Calculated properties

thenardite-type Cd₂SiO₄ by r2SCAN+D4 => isotropic shear modulus 46.1 GPa, isotropic Young's modulus 124 GPa, isotropic Poisson's ratio 0.345, elastic constant C11 204 GPa, elastic constant C12 73.5 GPa, elastic constant C13 139 GPa
rock-salt SrS in Fm-3m, on the r2SCAN+rVV10 structure by r2SCAN+rVV10 with independent particles and G0W0's gap, at 589 nm => refractive index 2.03, birefringence 0.000; vs experiment: refractive index = 2.11 (at 590 nm)
ZnTe in F-43m by PBE0 => bulk modulus 48 GPa; vs experiment: bulk modulus = 51 GPa
B1 AgBr by PET-MAD, harmonic, on a structure that the potential relaxed and DFT didn't => TO phonon at Γ 79.4 cm⁻¹; vs experiment: zone-centre TO phonon = 79.6 cm⁻¹ (single crystal, 298 K)